## tetragonal Ga4MnNi3La2 [P-4m2]
DFT (PBEsol) results
transverse speed of sound in a polycrystal: 1.900 km/s
elastic Debye temperature: 247.3 K

## hexagonal Li2BaSi [P6_3/mmc]
PET-MAD-S 1.6 (machine-learned potential) results
formation energy: -0.3 eV/atom

## TaS [I41md]
MACE-MPA-0 (machine-learned potential) results
volume: 15 Å³/atom

## tetragonal ordered Zr0.75Ti0.25O2 [I-42m], biaxially strained by +0.8% in the (001) plane
rigid-ion Morse (force field) results
volume: 11 Å³/atom

## tetragonal Pt3Co3MoTi [P-4m2], (001) in-plane biaxial strain of -2.25%, no out-of-plane cell relaxation
PBEsol+DMFT results
largest lasting moment of a d shell in the paramagnet: 0.816 μB
largest instantaneous moment of a d shell: 1.771 μB
mass enhancement of the quasiparticles: 1.747

## rhombohedral Ga6InP5As2 [R3m]
vdW-DF-C09 results
mean electron effective mass: 0.09 m_e

## LaInS2 [R-3m], -3% biaxial strain in the (0001) plane
HSE06 hybrid DFT results
volume: 28 Å³/atom

## tetragonal CaRb2Br4 [I4/mmm]
DFT (PBEsol) results
bulk modulus: 17 GPa

## MnCo2Sn [Fm-3m]
r2SCAN meta-GGA results
volume: 13 Å³/atom
measured: volume 13.57 Å³/atom (diffraction)

## tetragonal Ge3SeTe2 [I4/mmm]
DFT (PBEsol) results
elastic constant C44: 27.72 GPa
median energy of the optical transitions: 1.156 eV
Poisson's ratio (Hill average): 0.195
longitudinal speed of sound in a polycrystal: 4.357 km/s
transverse speed of sound in a polycrystal: 2.682 km/s
elastic Debye temperature: 303.9 K

## tetragonal FeIn2S4 (iron indium sulfide) [I-4]
optB86b-vdW results
remark: doubtful: it includes the strain energy of another functional's geometry
formation energy: -0.5 eV/atom

## tetragonal NbLaS4 [I4_1/a]
r2SCAN meta-GGA results
remark: doubtful: the cell is unstable against strain in DFT
elastic constant C11: 94.95 GPa
elastic constant C12: 53.07 GPa
elastic constant C13: 45.51 GPa
elastic constant C33: 81.22 GPa
elastic constant C44: 15.25 GPa

## triclinic C11H8BrN3O [P-1]
rev-vdW-DF2 results
remark: doubtful
hole mass (harmonic mean over directions): 2.901 m_e

## Ge3TeSSe4 [P3m1]
DFT-LDA results
density of states within about 0.2 eV of the Fermi level: 0.420 states/eV per atom

## hexagonal FeV3Sc2 [P6_3/mmc]
r2SCAN meta-GGA results
remark: doubtful: the cell is unstable against strain in DFT
elastic constant C11: 170.0 GPa
elastic constant C12: 119.1 GPa
elastic constant C13: 110.9 GPa
elastic constant C33: 155.9 GPa
elastic constant C44: -271.4 GPa

## Ba2MgZnN [P4/mmm]
rev-vdW-DF2 results
volume: 27 Å³/atom

## cubic In2Sr6O [Fm-3m], uniaxially strained by -0.5% along [111]
DFT-LDA results
density of states within about 0.2 eV of the Fermi level: 1.238 states/eV per atom

## triclinic C8H9NSe [P-1]
HSE06+D3 results
volume: 11 Å³/atom

## rhombohedral Sn4Ti7 [R-3m]
MACE-MPA-0 (machine-learned potential) results
elastic constant C44: 26.96 GPa
Poisson's ratio (Hill average): 0.385
longitudinal speed of sound in a polycrystal: 4.613 km/s
transverse speed of sound in a polycrystal: 1.992 km/s
elastic Debye temperature: 251.3 K

## Gd2NiZn3 [Pmm2]
DFT (PBEsol) results
formation energy: -0.4 eV/atom

## cubic GaPt [Pm-3m]
GW (G₀W₀@PBEsol) results
calculated band gap: 0.0 eV
measured: GaPt (B20, P213): band gap 0 eV (a metal, no gap)

## VW8 [I4/mmm]
PBEsol+DMFT results
largest lasting moment of a d shell in the paramagnet: 0.080 μB
largest instantaneous moment of a d shell: 1.776 μB
mass enhancement of the quasiparticles: 1.035

## monoclinic Zn2MgCl6 [C2/m]
r2SCAN+rVV10 results
density: 3.181 g/cm³
mean distance to the nearest neighbour: 2.459 Å
lattice constant a: 15.53 Å
lattice constant b: 3.564 Å
lattice constant c: 7.131 Å
β of the conventional cell: 103.3 °

## δ-dinickel silicide, biaxially strained by -1.5% in the (100) plane
r2SCAN+rVV10 results
volume: 10 Å³/atom
measured: unstrained Ni2Si (Pnma): volume 10.92 Å³/atom (diffraction)